Computed values

[MEAM (force field)] palladium (space group Fm3̄m): volume per atom = 14.7 Å3/atom [experiment: volume = 14.71 Å³/atom (diffraction)]